First-principles data

Compound	Symmetry	Case	Theory	Remark	Result	measured
ZnCdAgTe<sub>3</sub>	P-3m1, no. 164	(0001) surface	r2SCAN+rVV10	-	work function φ 6.2 eV	-
SnNa<sub>3</sub>Ge<sub>2</sub>P<sub>3</sub>	Cm, no. 8	-	r2SCAN	-	computed minimum direct band gap 1.03 eV	-
V<sub>4</sub>Sr<sub>7</sub>KO<sub>16</sub>TeI	Cm, no. 8	-	r2SCAN	-	formation enthalpy -2.9 eV atom⁻¹	-
antiperovskite SnLa<sub>3</sub>C	-	-	r2SCAN	-	K<sub>0</sub> 66 GPa	-
Ga<sub>2</sub>Os<sub>4</sub>Hf<sub>3</sub>	I4/mmm, no. 139	-	r2SCAN	-	modulus of elasticity in shear 135 GPa; Young's modulus (Y) 338 GPa	-
Re<sub>2</sub>WRuNi<sub>2</sub>O<sub>11</sub>F	P-1, no. 2	-	r2SCAN	-	K<sub>0</sub> 195 GPa	-
Nb3N2	I4/mmm	-	r2SCAN	-	formation enthalpy -1.0 eV atom⁻¹	-
NiBaLi<sub>2</sub>K<sub>2</sub>As<sub>2</sub>S<sub>2</sub>	Pmma, no. 51	-	r2SCANh	-	computed band gap 1.1 eV	-
ThSiS<sub>4</sub>	P2<sub>1</sub>/c, no. 14	-	PBEsol	-	K<sub>0</sub> 73 GPa	-
VMgO<sub>2</sub>	R-3m, no. 166	-	r2SCAN+U+rVV10	-	cell volume per atom 10 Å³/atom	-
Ga<sub>2</sub>CuLiO<sub>4</sub>	P-3m1, no. 164	-	r2SCAN	-	K<sub>0</sub> 152 GPa	-
W<sub>2</sub>Se<sub>3</sub>S	Cm, no. 8	(11-2) surface	r2SCAN	may be polar	surface energy per unit area 0.6 J/m2	-
TiMg<sub>2</sub>O<sub>3</sub>	R3m, no. 160	-	r2SCAN	-	modulus of elasticity in shear 152 GPa; Young's modulus (Y) 361 GPa	-
copper monoselenide	P6<sub>3</sub>mc, no. 186	compare: structure	LDA against the same structure relaxed again	-	relative energy ΔE<sub>LDA</sub> with respect to the trial's reported lower-energy structure 39 meV atom⁻¹	-
SnPt<sub>5</sub>Hf	P4/mmm, no. 123	-	r2SCAN	-	formation enthalpy -0.9 eV atom⁻¹	-
Cu2IBr3	Imm2	(011) surface	r2SCAN	-	surface energy per unit area 0.1 J/m2	-
Mo<sub>3</sub>Hf<sub>2</sub>N<sub>6</sub>	P6<sub>3</sub>/mcm, no. 193	(11-21) surface	r2SCAN	-	work function φ 3.7 eV	-
Ga<sub>2</sub>SrBa<sub>3</sub>Sb<sub>2</sub>O<sub>12</sub>	P6<sub>3</sub>mc, no. 186	-	r2SCAN	-	volumetric mass density 6.75 g/cm^3; signed distance to the hull of all other phases (positive above) 14 meV atom⁻¹; cohesive energy of the solid 5.07 eV atom⁻¹	-
BT2	C2, no. 5	-	HSE06	-	computed minimum direct band gap 4.32 eV; computed E<sub>g</sub> (with SOC) 3.80 eV; volumetric mass density 5.11 g/cm^3; signed distance to the hull of all other phases (positive above) 18 meV atom⁻¹	optical gap = 3.4 eV (roughly, at an unstated temperature, from the optical absorption edge, on a single crystal), density = 5.2 g/cm³ (monoclinic, single crystal)
Pd<sub>2</sub>NiSi<sub>3</sub>	Pnma, no. 62	(013) surface, no spin	r2SCAN	-	surface energy per unit area 1.3 J/m2	-
Nb<sub>2</sub>Ba<sub>2</sub>O<sub>5</sub>N	Cmcm, no. 63	-	r2SCAN	-	net magnetization 0.0 Bohr magnetons per atom	-
strontium zinc oxysulfide	P6<sub>3</sub>mc, no. 186	-	r2SCAN+rVV10	-	volumetric mass density 4.41 g/cm^3; signed distance to the hull of all other phases (positive above) 0 meV atom⁻¹; cohesive energy of the solid 4.47 eV atom⁻¹	-
BaTb2O4	Cmcm	-	r2SCAN	-	volumetric mass density 7.69 g/cm^3; signed distance to the hull of all other phases (positive above) 45 meV atom⁻¹	-
Pb3SnO6	R3	-	r2SCAN	-	K<sub>0</sub> 112 GPa	-